Computed values

1. B5N4Sb (I-4): GFN1-xTB (tight binding) volume 7.9 Å³/atom
2. tetragonal Ti$_{3}$Zn$_{2}$Ga (No. 123), -0.75% isotropic strain within the (001) plane: HSE volume 15.3 Å³/atom
3. trigonal RbCdYBr$_{6}$ (No. 149): r²SCAN (remark: doubtful: two programs disagree under PBEsol) hole mass (harmonic mean over directions) 3.167 m_e
4. rhombohedral AuSiAs (No. 160), -3% uniaxial strain parallel to [11$\bar{2}$0]: HSE computed smallest direct gap 1.815 eV
5. rhombohedral Mg$_{2}$HgZn$_{2}$O$_{5}$ (No. 160), 6 GPa: CHGNet 0.3.0+D3(BJ) (machine-learned potential) (remark: without LO-TO splitting) highest zone-center phonon frequency 607 cm-1
6. trigonal Sc$_{3}$HfSb$_{2}$C$_{2}$ (No. 156): r²SCAN formation energy -0.90 eV/atom
7. orthorhombic CaZn$_{4}$SeTe$_{4}$ (No. 44): GGA-PBEsol lowest optical phonon at the zone centre (negative if imaginary) 13.17 cm⁻¹
8. cubic Pb$_{3}$InO (No. 221): HSE computed band gap 0.00 eV
9. K4Au4Se3S (Pm): HSE computed band gap 2.85 eV
10. tetragonal HfZrMoNi (No. 99): MACE-MPA-0 (machine-learned potential) lowest optical phonon at the zone centre (negative if imaginary) 80.71 cm⁻¹
11. GaSc2AlN4 (Pmmm): r²SCAN hole mass (harmonic mean over directions) 0.329 m_e
12. tetragonal K$_{5}$AgO$_{2}$Po (No. 123): PET-MAD-S 1.6 (machine-learned potential) bulk modulus 23 GPa
13. cubic BaRaCaSeO$_{6}$ (No. 216): PBEsol+D3(BJ) static dielectric constant 15.3
14. orthorhombic Ga$_{5}$PAs$_{2}$Sb$_{2}$ (No. 44): r²SCAN lowest optical phonon at the zone centre (negative if imaginary) 55.63 cm⁻¹, mean lattice thermal conductivity at 300 K 21.38 W/(m K), mean lattice thermal conductivity at 300 K with a single isotope of each element 21.87 W/(m K)
15. α-cristobalite SiO$_{2}$, +2% biaxial strain parallel to (110), zero out-of-plane strain: HSE mean distance to the nearest neighbour 1.609 Å, shortest distance from Si to its first shell of neighbours 1.609 Å, longest distance from Si to its first shell of neighbours 1.609 Å
16. monoclinic CdAu$_{2}$Sn (No. 6): r²SCAN density of states within about 0.2 eV of the Fermi level 0.321 states/eV per atom, mean Fermi velocity 9.490 10⁵ m/s, Drude plasma energy (mean over directions) 6.931 eV, resistivity times mean free path, ρλ (mean over directions) 11.72 10⁻¹⁶ Ω m²
17. tetragonal ZnTl$_{2}$SnAs$_{4}$ (No. 121): MACE-MPA-0 (machine-learned potential) bulk modulus 51 GPa
18. trigonal AcF$_{2}$I (No. 164), -2.4% uniaxial strain parallel to [1$\bar{1}$00]: HSE06+D3(BJ) (remark: without LO-TO splitting) highest zone-center phonon frequency 353 cm-1
19. tetragonal YTi$_{5}$Al$_{4}$ (No. 123), cell parameters taken from YSc$_{5}$Al$_{4}$: DFT-LDA density of states within about 0.2 eV of the Fermi level 1.671 states/eV per atom, spin polarisation near the Fermi level 5.24 %, largest spin moment on one atom 0.614 μB
20. tetragonal IrCuAl$_{6}$ (No. 123): HSE density of states within about 0.2 eV of the Fermi level 0.317 states/eV per atom
21. CuBS2 (I-42d), +1% uniaxial strain along [110]: GGA-PBEsol computed band gap 1.56 eV; vs experiment: unstrained CuBS2 (I-42d): band gap = 3.61 eV (powder, UV-Vis diffuse reflectance)
22. cubic MgScAu$_{2}$ (No. 225): r²SCAN density of states within about 0.2 eV of the Fermi level 0.476 states/eV per atom, mean Fermi velocity 7.834 10⁵ m/s, Drude plasma energy (mean over directions) 6.709 eV, resistivity times mean free path, ρλ (mean over directions) 9.300 10⁻¹⁶ Ω m²
23. LiNbO3-type LiTaO$_{3}$, +3% uniaxial deformation along [0001], cell otherwise fixed: DD-PBE0 computed band gap 5.74 eV; vs experiment: unstrained LiTaO3 (R3c): band gap = 4.7 eV
24. monoclinic Cd$_{3}$Ga$_{3}$Sb$_{3}$SeS$_{2}$ (No. 8): HSE formation energy -0.50 eV/atom